Crystal & Space group & Case & Functional & Remark & Result & measured \\
\hline
CuEuSb & P63/mmc & neutral Sb interstitial, 24-atom cell & HSE06 & doubtful & DOS within ~0.4 eV of EF 0.264 states/eV per atom & - \\
Au2InTm2 & P4/mbm & - & LDA & - & DOS within ~0.2 eV of EF 6.659 states/eV per atom; spin polarization P close to the Fermi level -91.84 %; maximum local spin moment 1.281 Bohr magnetons & - \\
CsK2Br3 & Immm & - & HSE06 & - & electron band mass 0.39 m_e & - \\
Mo3Nb5 (110) surface & P4/mmm & 9.1 Å film & PBEsol & - & DOS within ~0.2 eV of EF 0.964 states/eV per atom & - \\
IGZO (InGaZnO4) & Cmcm & - & r2SCAN-L & - & computed max. energy gap near EF 1.213 eV; computed E_gap (HOMO-LUMO) 1.213 eV & InGaZnO4 (R-3m): band gap = 3.27 eV (powder, optical gap) \\
InGa2P3 & C2/m & (100) surface, 6.0 Å film & r2SCAN+D3(BJ) & - & ionization energy 4.81 eV & - \\
Ca2Ni3P4 & P-4m2 & neutral Ca-site vacancy, 36-atom cell, from the pure elements & r2SCAN+rVV10 & - & formation enthalpy 3.99 eV & - \\
Ge3O4 & Pbam & - & PBEsol & - & heat of formation -1.38 eV/atom & - \\
ScRhZn4 & F-43m & neutral Sc-on-Rh antisite, 24-atom cell & PBEsol & doubtful & net spin magnetization integrated over the cell 0.366 Bohr magnetons; maximum local spin moment 0.108 Bohr magnetons & - \\
P2Rh2Sr & I4/mmm & - & optB86b-vdW & - & DOS within ~0.4 eV of EF 0.667 states/eV per atom & - \\
CuPt7 & Fm-3m & Mg dopant on a Pt site (next to 2 Cu and 10 Pt), 1 in 28 & r²SCAN & - & substitutional energy -1.98 eV & - \\
Pd5Sn & C2/m & (100) surface, 4.1 Å film & HSEsol & - & DOS within ~0.2 eV of EF 0.428 states/eV per atom & - \\
Ba2FeO6Ti & Fm-3m & Zr dopant on a Ti site, 1 in 4 & PBEsol & doubtful & substitutional energy -0.85 eV & - \\
As2BaSrZn & Cmc21 & neutral As-site vacancy (6-fold site), 30-atom cell & r2SCAN+D4 & - & computed max. energy gap near EF 0.456 eV; computed E_gap (HOMO-LUMO) 0.000 eV & - \\
Au4InSc5 & P4/mmm & - & PET-MAD-S 1.6 (machine-learned potential) & - & compression modulus 91 GPa & - \\
CuS3ScSn & Cmc21 & - & r²SCAN & - & electron band mass 0.75 m_e & - \\